DFT results

Within DFT (PBEsol), ScBi₂SbS₆ in P1 is found to have a calculated smallest direct gap of 1.484 eV. Within MACE-MPA-0 (machine-learned potential), BaRuGa₃ in I4mm is found to have an elastic constant C44 of 9.52 GPa, a Poisson's ratio (Hill average) of 0.350, a longitudinal speed of sound in a polycrystal of 3.589 km/s, a transverse speed of sound in a polycrystal of 1.724 km/s and an elastic Debye temperature of 200.6 K. Cu₂Ni₃Sn₂ in R3̄m was studied in HSE06 hybrid DFT, where its formation energy equals -0.11 eV/atom. Within r2SCAN meta-GGA, ordered Mg₀.₇₅Hg₀.₂₅Te in P4̄3m is found to have a volume of 34.2 Å³/atom. AgPdGa in P6̄m2 was studied in WC, where its density of states within about 0.2 eV of the Fermi level equals 0.340 states/eV per atom and its mean Fermi velocity equals 8.923 10⁵ m/s. V₂Pt in Fmmm (at the lattice parameters of V₂Ni) was studied in PBEsol+SOC, where its density of states within about 0.2 eV of the Fermi level equals 0.901 states/eV per atom. Within HSE06 hybrid DFT, InAl₃Sb₂As₂ in Amm2 is found to have a calculated band gap of 0.95 eV. Within r2SCAN meta-GGA, gamma-germanium nitride in Fd3̄m (pressure: 2.5 GPa) is found to have a lattice constant a of 8.188 Å, a density of 6.628 g/cm³, a mean distance to the nearest neighbour of 1.914 Å, a shortest distance from Ge to its first shell of neighbours of 1.887 Å, a longest distance from Ge to its first shell of neighbours of 1.984 Å and a change in volume of -0.983 %. Measurements on Ge3N4 (γ, spinel, Fd-3m) at ambient pressure find a = 8.213 Å and a density of 6.57 g/cm³. Within r2SCAN meta-GGA, InAlP2 in P-4m2 is found to have a lowest optical phonon at the zone centre (negative if imaginary) of 63.81 cm⁻¹, a mean electronic relative permittivity of 8.343 and a long-wavelength refractive index (mean over directions) of 2.888. When InAlP2 (alloy, F-43m) is measured, the refractive index is 2.9251 (film, at 1735.21 nm, spectroscopic ellipsometry at 1.735 µm). Within EAM (force field), Ni₂Cu₃ in R3̄m is found to have a lowest optical phonon at the zone centre (negative if imaginary) of 73.67 cm⁻¹. Within TM, NbPt2S5Se in P3m1 (remark: doubtful: it includes the strain energy of another functional's geometry) is found to have a formation energy of -0.59 eV/atom. Within Stillinger-Weber (force field), Cd₂HgZnS₄ in Pmm2 is found to have an elastic Debye temperature of 276.2 K. Within HSEsol, TaFe2Rh in I4/mmm (remark: doubtful: it relaxed to a cell whose proportions differ from the given one's by over 8%) is found to have a lowest optical phonon at the zone centre (negative if imaginary) of 120.6 cm⁻¹. Within DFT (PBEsol), germanium carbide in P6̄m2 is found to have a lowest optical phonon at the zone centre (negative if imaginary) of 94.33 cm⁻¹. Ga₄N₂PAs in Pm was studied in r2SCAN meta-GGA (remark: without LO-TO splitting), where its highest zone-center phonon frequency equals 582 cm-1. B2 WMo in Pm-3m was studied in PET-OMAD-S (machine-learned potential), where its formation energy equals -0.01 eV/atom. Within DFT (PBEsol), Sn₃Ge₈Si in P3m1 (shear strain of +4.5% between the [112̄0] and [0001] directions) is found to have a lowest optical phonon at the zone centre (negative if imaginary) of 31.12 cm⁻¹. YZn₃Sb₃ in P6₃/mmc was studied in DFT (PBEsol), where its volume equals 25.4 Å³/atom. ZrPt₂S₂Te₄ in P3m1 (pressure: 0.5 GPa) was studied in rVV10, where its lowest optical phonon at the zone centre (negative if imaginary) equals 25.96 cm⁻¹. Within B3PW91, chalcopyrite AGSe (pressure: 6 GPa) is found to have a calculated smallest direct gap of 1.890 eV. Experiment gives AgGaSe2 (chalcopyrite, I-42d) at ambient pressure a band gap of 1.8 eV (298 K). Al₃B₂As₅ in R3m (-2.4% (101̄0) biaxial strain) was studied in r2SCAN meta-GGA, where its energy relative to the unstrained cell equals 14.68 meV/atom and its mean in-plane stress, positive in tension equals -5.253 GPa. Within DFT-LDA, beta-Ti3Au in Pm-3n is found to have a density of states within about 0.2 eV of the Fermi level of 0.917 states/eV per atom. BaZnGe in Cmcm was studied in DFT (PBEsol), where its density of states within about 0.4 eV of the Fermi level equals 0.405 states/eV per atom. SrMg₂PtCd in I4mm was studied in r2SCAN meta-GGA, where its resistivity from phonons at 300 K (in the basal plane) equals 14.92 μΩ cm, its resistivity from phonons at 300 K (along c) equals 13.95 μΩ cm, its electron-phonon coupling constant λ equals 0.324 and its electrons' mean free path at 300 K equals 10.82 nm.